Computed values

Compound	Symmetry	System	Method	Remark	Result	experiment
CuSeO3	No. 2	external pressure of 8 GPa	LDA	not the ground state	largest local spin magnetic moment μ_spin 0.569 Bohr magnetons	CuSeO3 (monoclinic, P21/c) at ambient pressure: ordered moment 0.46 μB (for Cu, 1.5 K, neutron diffraction)
VGaF6	No. 148	(0001) in-plane biaxial strain of +2.25%, no out-of-plane cell relaxation	HSE06	-	largest local spin magnetic moment μ_spin 1.669 Bohr magnetons	-
Sr2CuI6	C2/m	-	HSE06	-	largest local spin magnetic moment μ_spin 0.438 Bohr magnetons	-
SrMoF6	P312	+0.8% biaxial strain in the (11-20) plane	HSE06	-	largest local spin magnetic moment μ_spin 1.287 Bohr magnetons; total energy per atom referenced to zero strain 0.280 meV/atom; average of the two in-plane principal stresses (tension taken as positive) 0.335 GPa	-
AgO2F6	No. 2	external pressure of 1 GPa	LDA	-	largest local spin magnetic moment μ_spin 0.405 Bohr magnetons	-
Cu2CrScO4	No. 12	-	HSEsol	-	largest local spin magnetic moment μ_spin 2.890 Bohr magnetons	-
Ag2MnGeS4	No. 82	-	HLE17	-	largest local spin magnetic moment μ_spin 4.461 Bohr magnetons	-
SrCuO6I	P312	+1.5% uniaxial strain along [1-100]	r2SCAN	-	largest local spin magnetic moment μ_spin 1.013 Bohr magnetons	-
Ba2HoSbO6	Fm-3m	-	PBEsol	not the ground state	largest local spin magnetic moment μ_spin 3.834 Bohr magnetons	-
NiPSe3	C2/m	+1.2% biaxial strain in the (001) plane	r2SCAN	not the ground state	largest local spin magnetic moment μ_spin 1.373 Bohr magnetons	-
BaNi	No. 194	with the lattice vectors of BaPt	r2SCAN	-	largest local spin magnetic moment μ_spin 0.000 Bohr magnetons	-
Ba2CrTaO6	No. 225	-	PBEsol+U	not the ground state	largest local spin magnetic moment μ_spin 2.800 Bohr magnetons	-
GeCu2O4	No. 70	-	PBEsol	doubtful: it relaxed to a cell whose proportions differ from the given one's by over 8%	largest local spin magnetic moment μ_spin 0.562 Bohr magnetons	GeCu2O4 (I41/amd): ordered moment 0.89 μB (for Cu, 2 K, neutron powder diffraction)
MnNiF6	No. 148	-	r2SCAN	-	largest local spin magnetic moment μ_spin 2.651 Bohr magnetons	-
Sr2FeNbO6	No. 225	-	r2SCAN	not the ground state	largest local spin magnetic moment μ_spin 4.064 Bohr magnetons	-
CoP2O6	No. 162	with the lattice vectors of CoAs2O6	LDA	-	largest local spin magnetic moment μ_spin 2.556 Bohr magnetons	-